Task: estimate the PET-MAD-S 1.6 (machine-learned potential) result for AlB2-type YB$_2$ (P6/mmm).
Answer: heat of formation -0.66 eV atom⁻¹

Q: What does PBEsol give for the Cu-Ir compound Cu$_3$Ir (Pm-3m)?
A: The heat of formation is 0.13 eV atom⁻¹.

Q: What does PET-MAD-S 1.6 (machine-learned potential) give for the Ta-W compound TaW$_3$ (Cmmm)?
A: The heat of formation is -0.04 eV atom⁻¹.

Task: estimate the PBEsol result for fergusonite LaNbO$_4$ (C2/c).
Answer: heat of formation -3.26 eV atom⁻¹

Task: estimate the PET-OMat-S (machine-learned potential) result for hafnium tantalum carbide (HfTaC$_2$) (P4/mmm).
Answer: heat of formation -0.85 eV atom⁻¹

Q: What does LDA give for trigonal SrGe$_2$?
A: The heat of formation is -0.57 eV atom⁻¹.

Task: estimate the optB88-vdW result for B2 TaMo.
Answer: heat of formation -0.19 eV atom⁻¹

Task: estimate the MACE-MPA-0 (machine-learned potential) result for Ti2CGe MAX phase (P63/mmc).
Answer: heat of formation -0.85 eV atom⁻¹

Q: What does LDA give for PbSnSeTe (R3m)?
A: The heat of formation is -0.39 eV atom⁻¹.

Q: What does r²SCAN give for titanium tantalum carbide (TiTaC) (R3m)?
A: The heat of formation is -0.69 eV atom⁻¹.

Task: estimate the PBE result for the Rh-Pt-Al compound RhPtAl$_2$ (P4/mmm).
Answer: heat of formation -0.97 eV atom⁻¹

Q: What does r²SCAN give for the V-Mn compound VMn (Pm-3m)?
A: The heat of formation is -0.15 eV atom⁻¹.

Task: estimate the AM05 result for CaCP$_2$ (R-3m).
Answer: heat of formation 0.02 eV atom⁻¹

Q: What does PBE give for the Ni-Ru-Ga compound Ni$_2$RuGa$_3$ (P-3m1) (remark: doubtful: it includes the strain energy of another functional's geometry)?
A: The heat of formation is -0.30 eV atom⁻¹.

Q: What does r²SCAN give for the Ta-Rh-Co compound TaRhCo$_2$ (P4/mmm) (remark: doubtful: it includes the strain energy of another functional's geometry)?
A: The heat of formation is -0.24 eV atom⁻¹.

Task: estimate the PBE result for Sc2GaC2 (I4/mmm).
Answer: heat of formation -0.43 eV atom⁻¹

Experimentally, Mo3Ge (Pm-3n) has a formation enthalpy of -21 kJ/mol.
Q: What does PBE give for A15 Mo3Ge (Pm-3n)?
A: The heat of formation is -0.15 eV atom⁻¹.

Q: What does PBEsol+D3(BJ) give for the Na-In compound Na$_2$In (I4/mcm)?
A: The heat of formation is -0.06 eV atom⁻¹.

Task: estimate the PBEsol result for HfSiSe (P4/nmm).
Answer: heat of formation -1.09 eV atom⁻¹

Q: What does PET-OMat-S (machine-learned potential) give for Mg$_2$HgSSe$_2$ (I-4m2)?
A: The heat of formation is -0.93 eV atom⁻¹.

Task: estimate the optB88-vdW result for calcium aluminum germanide (CaAl$_2$Ge$_2$) (P-3m1).
Answer: heat of formation -0.49 eV atom⁻¹

Task: estimate the PBEsol result for the Ta-Pt-Al compound TaPt$_2$Al (P4/mmm).
Answer: heat of formation -0.81 eV atom⁻¹

Q: What does PET-OMAD-S (machine-learned potential) give for CaCu2Si2 (I4/mmm)?
A: The heat of formation is -0.46 eV atom⁻¹.

Q: What does PET-MAD-S 1.6 (machine-learned potential) give for hafnium niobium nitride (Hf$_2$NbN$_3$) (P-3m1)?
A: The heat of formation is -1.68 eV atom⁻¹.

Q: What does PET-OMat-S (machine-learned potential) give for Ta2Nb3 (R-3m)?
A: The heat of formation is 0.00 eV atom⁻¹.

Q: What does PBEsol give for LaAl2Sb2 (P-3m1)?
A: The heat of formation is -0.35 eV atom⁻¹.

Q: What does PBEsol give for TaMoCS (P3m1)?
A: The heat of formation is -0.48 eV atom⁻¹.

Task: estimate the SevenNet-0 (machine-learned potential) result for tantalum titanium carbide (Ta$_2$TiC$_3$) (P-3m1).
Answer: heat of formation -0.77 eV atom⁻¹

Experimentally, TiAl (P4/mmm) has a formation enthalpy of -72.7 kJ/mol.
Q: What does PBE give for gamma-TiAl?
A: The heat of formation is -0.41 eV atom⁻¹.

Task: estimate the PET-OMat-S (machine-learned potential) result for the Mo-Ru-Cu compound Mo$_2$RuCu (P4mm).
Answer: heat of formation 0.22 eV atom⁻¹

Q: What does PBEsol give for barium magnesium bismuth arsenide (Ba$_2$Mg$_4$BiAs$_3$) (Cm)?
A: The heat of formation is -0.86 eV atom⁻¹.

Task: estimate the r2SCAN+SOC result for ordered Mg$_{0.5}$Zn$_{0.5}$Te (P-4m2) (remark: doubtful: it includes the strain energy of another functional's geometry).
Answer: heat of formation -0.78 eV atom⁻¹